Simulation summary

Within mBJ, NbTlBa2O6 (R-3, No. 148) is found to have a calculated band-gap energy of 3.17 eV.
Cd2Ag3AsO6 (C2/m, No. 12) was studied in PBEsol, where its calculated band-gap energy equals 0.00 eV.
Within PBEsol+D3(BJ), mercurous iodide (I4/mmm, No. 139) is found to have a calculated band-gap energy of 1.70 eV. Measurements on it find a band gap of 2.37 eV (at 300 K, by optical absorption, on a single crystal).
Within HSE06, Al2Cu2Pd2TiZr (P-4m2, No. 115) is found to have a calculated band-gap energy of 0.00 eV.
Within r2SCAN, HfPdFeGa (I-4m2) (+3.6% shear strain between [001] and [110]) is found to have a calculated band-gap energy of 0.00 eV.
Ca5SrTe6 (C2/m, No. 12) was studied in HSE06, where its calculated band-gap energy equals 2.37 eV.
Within rVV10, C8H7ClO2Ru (P-1, No. 2) (+2% (001) biaxial strain) (remark: doubtful: the cell isn't fully relaxed) is found to have a calculated band-gap energy of 2.46 eV.
MoRh (P4/mmm) (-2.4% biaxial strain in the (001) plane) was studied in HSE06, where its calculated band-gap energy equals 0.00 eV. As measured, unstrained MoRh (phase not stated) has a band gap of 0 eV (a metal, no gap).
Ta2NiCl12 (P-1, No. 2) was studied in LDA, where its calculated band-gap energy equals 0.69 eV.
Ir2MnTa (P4/mmm, No. 123) (up-up-down spin configuration) was studied in OFR2, where its calculated band-gap energy equals 0.00 eV.
InGeTe3 (P-31m, No. 162) (-0.5% (0001) biaxial strain) was studied in HSE06, where its calculated band-gap energy equals 0.87 eV.
Within HSE06, Sr5B3O9F (Cm) (on the lattice of Ca5B3O9F) is found to have a calculated band-gap energy of 6.23 eV.
tin disulfide (R-3m, No. 166) (+1.5% (10-10) biaxial strain) was studied in SCAN+rVV10, where its calculated band-gap energy equals 1.56 eV. Experiment gives unstrained SnS2 (hexagonal, P-3m1) a band gap of 2.22 eV (300 K).
Within MGGAC, Mo6IrRh (Pm-3) is found to have a calculated band-gap energy of 0.00 eV.
Within HSE06, MgCd2Zn3S6 (P3m1) (+1% biaxial strain in the (11-20) plane) is found to have a calculated band-gap energy of 2.48 eV.
Fe2CoPt2Ni3 (Pmmm) (-2.25% uniaxial strain along [100]) was studied in PBEsol, where its calculated band-gap energy equals 0.00 eV.
TiMn2Pt (P4/mmm) (spins 90° spiral) was studied in vdW-DF-cx, where its calculated band-gap energy equals 0.00 eV.
HfCo4Ge6 (I-42m) (+0.5% uniaxial strain along [110]) was studied in LDA, where its calculated band-gap energy equals 0.00 eV.
Within HSE12s, Ca4Sb2S (I-42d, No. 122) (+1% (001) biaxial strain) is found to have a calculated band-gap energy of 1.78 eV.
GdSc2ZnN (P4/mmm) (at 7.5 GPa) was studied in HSE06, where its calculated band-gap energy equals 0.00 eV.
Within PBEsol+DMFT, VNiO4 (Imma, No. 74) (-1.2% (001) biaxial strain) is found to have a calculated band-gap energy of 0.47 eV.
Within HSE06, Ga2Al2NAs3 (P-4m2) (+2.25% biaxial strain in the (001) plane, other dimensions held) is found to have a calculated band-gap energy of 1.17 eV.
Within HSE06, tin(II) oxalate (C2/c, No. 15) is found to have a calculated band-gap energy of 3.73 eV.
CoTi2 (I4/mcm, No. 140) was studied in HSE06, where its calculated band-gap energy equals 0.00 eV. In the lab, CoTi2 (Fd-3m) shows a band gap of 0 eV (a metal, no gap).